Computed values

r²SCAN predicts that chalcopyrite InAgS<sub>2</sub> (110) (8.4 Å thick film) has a calculated direct band gap of 1.607 eV. Experimentally, bulk InAgS2 (chalcopyrite, I-42d) has a band gap of 1.88 eV (300 K, direct).
PBEsol+D3(BJ)-ATM gives zinc-blende AlAs (110) (F-43m, no. 216) (22.3 Å thick film) a calculated direct band gap of 1.394 eV. In experiments on bulk AlAs (F-43m), the smallest direct gap is 3.02 eV.
GGA-PBE predicts that rhombohedral ordered CdS<sub>0.2</sub>Te<sub>0.8</sub> (11-20) (R3m, no. 160) (9.2 Å thick film) has a calculated direct band gap of 1.350 eV.
rev-vdW-DF2 predicts that yellow TlI has a calculated direct band gap of 1.996 eV. When it is measured, the band gap is 2.79 eV.
LDA predicts that cubic AlN (110) (Fm-3m, no. 225) (8.6 Å thick film) has a calculated direct band gap of 1.098 eV. In experiments on AlN (F-43m), the smallest direct gap is 5.93 eV (film, spectroscopic ellipsometry).
LDA+U gives a 2D form of triclinic AuH<sub>4</sub>CoO<sub>4</sub> (P-1, no. 2) (2 layers thick) a calculated direct band gap of 0.995 eV.
GGA-PBEsol gives the (11-20) surface of Al2GaP2As (P3m1) (3.9 Å film) a calculated direct band gap of 2.064 eV.
r²SCAN predicts that monoclinic Al<sub>4</sub>GeO<sub>8</sub> (001) (C2/m, no. 12) (22.8 Å thick film) has a calculated direct band gap of 2.824 eV.
HSE predicts that cubic AlSb (110) (F-43m, no. 216) (13.2 Å thick film) has a calculated direct band gap of 1.941 eV. Experiment gives bulk AlSb (zincblende, F-43m) a smallest direct gap of 2.22 eV (298 K, electroreflectance).
HSE06@PBE predicts that the (010) surface of TlBS3 (P21/c) (5.9 Å film) has a calculated direct band gap of 3.387 eV.
HSE06@PBE predicts that rhombohedral ordered Cd<sub>0.5</sub>Mg<sub>0.5</sub>S<sub>0.5</sub>Se<sub>0.5</sub> (R3m, no. 160) has a calculated direct band gap of 2.489 eV.
PBEsol+D3(BJ) gives 4H-SnS<sub>2</sub> a calculated direct band gap of 1.136 eV. When SnS2 (P-3m1) is measured, the smallest direct gap is 2.88 eV (optical measurement).
GGA-PBE gives brookite TiO<sub>2</sub> (Pbca, no. 61) a calculated direct band gap of 2.396 eV. Measurements on it find a band gap of 3.2 eV (brookite, direct).
HSE06@PBE predicts that tetragonal ZrO<sub>2</sub> (100) (5.4 Å thick film) has a calculated direct band gap of 4.390 eV. As measured, ZrO2 (tetragonal, P42/nmc) has a smallest direct gap of 5.87 eV (film, nanostructure, 5 nm layers in Al2O3 nanolaminate, Al2O3 absorption subtracted, optical transmission and reflection).
GGA-PBEsol predicts that trigonal SnRb<sub>2</sub>F<sub>6</sub> (P-3m1, no. 164) has a calculated direct band gap of 4.974 eV.
LAK predicts that monoclinic KSbS<sub>2</sub> (001) (C2/c, no. 15) (5.8 Å thick film) has a calculated direct band gap of 1.790 eV. In the lab, bulk KSbS2 (C2/c) shows a band gap of 1.67 eV (polycrystal, 300 K, database entry flagged as not calculated).
HSE06@PBE gives HgMg3S2Se2 (P3m1) a calculated direct band gap of 2.099 eV.
PBE+U+D3(BJ) predicts that tetragonal Cu<sub>2</sub>Na<sub>3</sub>F<sub>5</sub> (110) (I4/mmm, no. 139) (9.5 Å thick film) has a calculated direct band gap of 1.165 eV.
LDA gives trigonal Ge<sub>2</sub>SbAlSe<sub>5</sub> (P3m1, no. 156) a calculated direct band gap of 0.522 eV.
GGA-PBEsol predicts that monoclinic In<sub>3</sub>PAsSb (010) (Cm, no. 8) (4.4 Å thick film) has a calculated direct band gap of 1.505 eV.
GGA-PBE predicts that the (100) surface of Si3CGe2 (I-4m2) (3.6 Å film) has a calculated direct band gap of 0.190 eV.
LDA gives trigonal GaAgO<sub>2</sub> (11-20) (P3m1, no. 156) (6.2 Å thick film) a calculated direct band gap of 0.921 eV. In experiments on bulk GaAgO2 (Pna21), the band gap is 2.19 eV (powder).
r²SCAN predicts that chalcopyrite InCuS<sub>2</sub> (110) (I-42d, no. 122) (9.7 Å thick film) has a calculated direct band gap of 0.914 eV. As measured, bulk InCuS2 (I-42d) has a band gap of 1.53 eV (bulk).
GGA-PBEsol predicts that tetragonal Mg<sub>3</sub>SSe<sub>2</sub> (I-4m2, no. 119) has a calculated direct band gap of 2.664 eV.
PBE+D4 predicts that α-InCuSe<sub>2</sub> (110) (8.3 Å thick film) has a calculated direct band gap of 0.613 eV. Experimentally, bulk InCuSe2 (chalcopyrite, I-42d) has a band gap of 1.04 eV (300 K).
HSE03 predicts that tetragonal SnTiO<sub>4</sub> (I-4m2, no. 119) has a calculated direct band gap of 4.154 eV.
GGA-PBE predicts that monoclinic ordered Mg<sub>0.5</sub>Zn<sub>0.5</sub>O (010) (Cm, no. 8) (5.0 Å thick film) has a calculated direct band gap of 2.137 eV. Experiment gives Mg0.5Zn0.5O (alloy, P63mc) a band gap of 4.5 eV (film).
LDA gives monoclinic NbS<sub>2</sub>Cl<sub>2</sub> (C2/m, no. 12) a calculated direct band gap of 1.262 eV.
PBE+D3(BJ) predicts that zinc-blende AlP has a calculated direct band gap of 3.442 eV. Experiment gives it a smallest direct gap of 3.6 eV (cubic, 4.2 K, at Γ point).
r²SCAN predicts that a (110)-cut slab of Ge<sub>2</sub>N<sub>2</sub>O (approx. thickness 9 Å, P instead of the outermost N) has a calculated direct band gap of 0.736 eV.
r2SCAN+D4 predicts that orthorhombic CsNC (010) (Amm2, no. 38) (14.4 Å thick film) has a calculated direct band gap of 5.175 eV.
HSE06@PBE gives monoclinic TaAlO<sub>4</sub> (100) (C2/m, no. 12) (17.4 Å thick film) a calculated direct band gap of 5.848 eV.